Computed values

Crystal & Symmetry & System & Functional & Remark & Result & measured \\
\hline
Na2Cu3Ge4O12 & P-1 & Si substituting for Ge (5-fold site), 1 in 8 & HSE06 & not the ground state; doubtful: the cells may differ in a second way, such as a distortion that only some of them made, so their differences needn't come from the stated change & calculated largest gap near EF 3.602 eV; calculated energy of the lowest unoccupied state relative to the highest occupied state 3.602 eV & - \\
cubic Ca2Sn & - & substitutional P impurity at the Sn site, 1 in 8 & vdW-DF-C09 & doubtful: the moment doesn't fit the electron count, so bands are partly filled on this k-mesh & calculated largest gap near EF 0.985 eV; calculated energy of the lowest unoccupied state relative to the highest occupied state 0.000 eV & undoped Ca2Sn (Pnma): band gap 0.9 eV (298 K) \\
CsRbHCl & R3m & neutral Cs interstitial, 28-atom cell & PBEsol & - & calculated largest gap near EF 2.663 eV; calculated energy of the lowest unoccupied state relative to the highest occupied state 0.117 eV & - \\
K4PbF6 & R-3c, no. 167 & neutral Pb vacancy, 44-atom cell & HSE06 & - & calculated largest gap near EF 3.868 eV; calculated energy of the lowest unoccupied state relative to the highest occupied state 2.146 eV & - \\
InAl3P2Sb2 & R3m, no. 160 & substitutional Sn impurity at the Sb site (next to 4 Al), 1 in 8 & MGGAC & doubtful: the moment doesn't fit the electron count, so bands are partly filled on this k-mesh & calculated largest gap near EF 0.872 eV; calculated energy of the lowest unoccupied state relative to the highest occupied state 0.000 eV & - \\
Mg2TeO5 & C2/c, no. 15 & neutral Mg on the Te site, 48-atom cell & HSE06 & - & calculated largest gap near EF 2.547 eV; calculated energy of the lowest unoccupied state relative to the highest occupied state 2.547 eV; total spin magnetic moment of the cell 4 μ_B; maximum atom-resolved spin moment 0.839 μ_B & - \\
In3Ga3P5As & P3m1, no. 156 & neutral P vacancy (site 4 of 5), 36-atom cell & r²SCAN & - & calculated largest gap near EF 0.470 eV; calculated energy of the lowest unoccupied state relative to the highest occupied state 0.000 eV & - \\
RbIrPoO6 & P312, no. 149 & neutral Po self-interstitial, 27-atom cell & B3LYP & - & calculated largest gap near EF 1.119 eV; calculated energy of the lowest unoccupied state relative to the highest occupied state 1.119 eV; total spin magnetic moment of the cell 2 μ_B; maximum atom-resolved spin moment 0.439 μ_B & - \\
ZnWO4 & P2/c & - & r2SCAN+D3(BJ)-ATM & - & calculated largest gap near EF 3.294 eV; calculated energy of the lowest unoccupied state relative to the highest occupied state 3.294 eV & - \\
Lu3ScO6 & R-3, no. 148 & substitutional Cd impurity at the Sc site (site 1 of 2), 1 in 4 & HSE06 & - & calculated largest gap near EF 4.656 eV; calculated energy of the lowest unoccupied state relative to the highest occupied state 0.413 eV; total spin magnetic moment of the cell 1 μ_B; maximum atom-resolved spin moment 0.120 μ_B & - \\
2H delafossite CuAlO2 & - & substitutional Br impurity at the O site, 1 in 16 & PBEsol & - & calculated largest gap near EF 1.111 eV; calculated energy of the lowest unoccupied state relative to the highest occupied state 0.000 eV & - \\
scheelite-type LuVO4 & I4_1/a, no. 88 & - & HSE06 & - & calculated largest gap near EF 4.332 eV; calculated energy of the lowest unoccupied state relative to the highest occupied state 4.332 eV & LuVO4 (I41/amd): band gap 3.87 eV (luminescence excitation spectra) \\
ilmenite-type ZnSiO3 & R-3 & - & vdW-DF-cx & - & calculated largest gap near EF 4.101 eV; calculated energy of the lowest unoccupied state relative to the highest occupied state 4.101 eV & - \\
Sr2ScO3Cl & P4/nmm, no. 129 & neutral Cl vacancy, 28-atom cell & PBEsol & - & calculated largest gap near EF 2.282 eV; calculated energy of the lowest unoccupied state relative to the highest occupied state 0.324 eV & - \\
clinopyroxene MgGeO3 & - & substitutional Si impurity at the Ge site, 1 in 8 & HSE06 & - & calculated largest gap near EF 4.812 eV; calculated energy of the lowest unoccupied state relative to the highest occupied state 4.812 eV & undoped MgGeO3 (Pbca): optical gap 5.68 eV (polycrystal, 295 K, diffuse reflectance) \\
HgCN2 & P21/c & Cu substituting for Hg, 1 in 8 & r2SCAN+rVV10 & - & calculated largest gap near EF 1.200 eV; calculated energy of the lowest unoccupied state relative to the highest occupied state 0.692 eV & - \\
cotunnite HfO2 & - & substitutional Se impurity at the O site (3-fold site), 1 in 16 & DD-PBE0 & - & calculated largest gap near EF 4.323 eV; calculated energy of the lowest unoccupied state relative to the highest occupied state 4.323 eV & undoped HfO2 (phase not stated): band gap 5.8 eV \\
TeO3 & R-3c & - & LDA & - & calculated largest gap near EF 1.442 eV; calculated energy of the lowest unoccupied state relative to the highest occupied state 1.442 eV & band gap 3.25 eV (VF3-type rhombohedral (phase I, beta-TeO3), powder) \\
Mg2SiTe4 & I-42m & As substituting for Te, 1 in 20 & PBEsol+SOC & doubtful & calculated largest gap near EF 0.998 eV & - \\
Ga8Te3Se5 & P3m1, no. 156 & substitutional P impurity at the Se site (site 5 of 5), 6.67% P & HSE06+D3(BJ) & - & calculated largest gap near EF 0.376 eV; calculated energy of the lowest unoccupied state relative to the highest occupied state 0.000 eV & - \\
K2LiGaF6 & Fm-3m, no. 225 & substitutional Ag impurity at the K site, 1 in 6 & PBEsol & - & calculated largest gap near EF 3.689 eV; calculated energy of the lowest unoccupied state relative to the highest occupied state 3.689 eV & - \\
Ca2VO3 & Immm, no. 71 & - & r²SCAN & - & calculated largest gap near EF 2.207 eV; calculated energy of the lowest unoccupied state relative to the highest occupied state 2.207 eV & - \\
LiNbTe2 & P63/mmc & - & AM05 & - & calculated largest gap near EF 0.473 eV; calculated energy of the lowest unoccupied state relative to the highest occupied state 0.473 eV & - \\
RbGeF2Cl & P2_1/m, no. 11 & - & PBEsol & - & calculated largest gap near EF 3.326 eV; calculated energy of the lowest unoccupied state relative to the highest occupied state 3.326 eV & - \\